Simulation summary

[PBE] hexagonal PdCo₂RuGe₂ [#187], pressure: 5 GPa: cell parameter a = 4.203 Å, lattice parameter c = 5.148 Å, theoretical density = 9.922 g/cc, mean nearest-neighbour distance = 2.462 Å, shortest Co–X distance (X in the first shell) = 2.532 Å, longest Co–neighbour distance in the first coordination sphere = 2.757 Å
[r2SCAN] Pt (platinum): cell parameter a = 3.940 Å, theoretical density = 21.18 g/cc, mean nearest-neighbour distance = 2.786 Å, closest interatomic contact involving platinum = 2.786 Å [expt.: a = 3.923 Å (fcc, 298 K, X-ray diffraction), density 21450 kg/m³ (cubic, 293 K)]
[PBE] Cu2ZnO4 [I41/amd], +1% biaxial strain in the (110) plane: cell parameter a = 5.495 Å, lattice parameter c = 10.92 Å, theoretical density = 5.167 g/cc, mean nearest-neighbour distance = 1.881 Å, shortest Cu–X distance (X in the first shell) = 1.862 Å, longest Cu–neighbour distance in the first coordination sphere = 1.865 Å
[r2SCAN] trigonal ordered Sn₀.₇₅Si₁.₂₅GeC [#156]: cell parameter a = 3.656 Å, lattice parameter c = 24.52 Å, theoretical density = 4.886 g/cc, mean nearest-neighbour distance = 2.166 Å, shortest C–X distance (X in the first shell) = 1.886 Å, longest C–neighbour distance in the first coordination sphere = 2.232 Å
[PBE] CdMn3S4 [P-3m1], at 1.5 GPa: cell parameter a = 3.637 Å, lattice parameter c = 12.17 Å, theoretical density = 4.830 g/cc, mean nearest-neighbour distance = 2.574 Å, average of the 6 shortest interatomic distances from the S site = 2.594 Å
[PBE+D3(BJ)] monoclinic ordered W₀.₂₅Mo₀.₇₅Te₂ [#6], (001) in-plane biaxial strain of -2%: cell parameter a = 6.184 Å, b lattice parameter = 3.399 Å, lattice parameter c = 13.69 Å, theoretical density = 8.631 g/cc, mean nearest-neighbour distance = 2.721 Å, shortest W–X distance (X in the first shell) = 2.699 Å
[PBEsol] rhombohedral ordered TiAl₀.₅Ga₀.₅O₃ [#146], (0001) in-plane biaxial strain of +3%: cell parameter a = 5.175 Å, lattice parameter c = 13.15 Å, theoretical density = 4.712 g/cc, mean nearest-neighbour distance = 1.937 Å, shortest O–X distance (X in the first shell) = 1.895 Å, longest O–neighbour distance in the first coordination sphere = 2.252 Å
[PBEsol] cubic perovskite PbMoO₃, pressure: 4 GPa: cell parameter a = 3.950 Å, theoretical density = 9.459 g/cc, mean nearest-neighbour distance = 2.139 Å, shortest O–X distance (X in the first shell) = 1.975 Å, longest O–neighbour distance in the first coordination sphere = 1.975 Å, ΔV/V0 = -1.831 % [expt.: PbMoO3 (Pm-3m) at ambient pressure: a = 3.999 Å (neutron powder diffraction at room temperature)]
[PBE] monoclinic Si₃C₂ [#8]: cell parameter a = 18.13 Å, b lattice parameter = 2.920 Å, lattice parameter c = 4.691 Å, theoretical density = 2.994 g/cc, mean nearest-neighbour distance = 1.858 Å, β angle of the conventional unit cell = 104.7 degrees
[r2SCAN] monoclinic Ti₂V₂CN [#12]: cell parameter a = 9.092 Å, b lattice parameter = 6.845 Å, lattice parameter c = 5.990 Å, theoretical density = 5.286 g/cc, mean nearest-neighbour distance = 2.022 Å, β angle of the conventional unit cell = 131.1 degrees
[r2SCAN] tetragonal V₂O₅ (vanadium pentoxide) [#139], pressure: 10 GPa: cell parameter a = 4.906 Å, lattice parameter c = 8.296 Å, theoretical density = 3.025 g/cc, mean nearest-neighbour distance = 1.744 Å, shortest O–X distance (X in the first shell) = 1.705 Å, longest O–neighbour distance in the first coordination sphere = 1.774 Å [expt.: V2O5 (rhombic, Pmmn) at ambient pressure: density 3.357 g/cm³ (291 K)]
[PBEsol] tetragonal Fe₂CoNi [#123]: cell parameter a = 2.870 Å, lattice parameter c = 5.328 Å, theoretical density = 8.678 g/cc, mean nearest-neighbour distance = 2.426 Å, shortest Co–X distance (X in the first shell) = 2.424 Å, longest Co–neighbour distance in the first coordination sphere = 2.870 Å
[PBEsol] MgZn7O8 [C2/m], +0.5% biaxial strain in the (001) plane: cell parameter a = 10.05 Å, b lattice parameter = 3.034 Å, lattice parameter c = 10.40 Å, theoretical density = 6.488 g/cc, mean nearest-neighbour distance = 2.118 Å, shortest Mg–X distance (X in the first shell) = 2.110 Å
[PBE] Sn3Ge3Si4 [Imm2]: cell parameter a = 4.174 Å, b lattice parameter = 4.175 Å, lattice parameter c = 29.59 Å, theoretical density = 4.420 g/cc, mean nearest-neighbour distance = 2.514 Å, shortest Sn–X distance (X in the first shell) = 2.598 Å
[LDA] rhombohedral ordered Mg₀.₅Hg₀.₅S [#160]: cell parameter a = 4.063 Å, lattice parameter c = 19.58 Å, theoretical density = 5.144 g/cc, mean nearest-neighbour distance = 2.452 Å, shortest S–X distance (X in the first shell) = 2.426 Å, longest S–neighbour distance in the first coordination sphere = 2.523 Å
[r2SCAN] monoclinic TiNb₂TaO₈ [#6], (010) in-plane biaxial strain of +1.6%: cell parameter a = 4.906 Å, b lattice parameter = 2.920 Å, lattice parameter c = 9.842 Å, theoretical density = 6.391 g/cc, mean nearest-neighbour distance = 1.975 Å, shortest Ta–X distance (X in the first shell) = 1.991 Å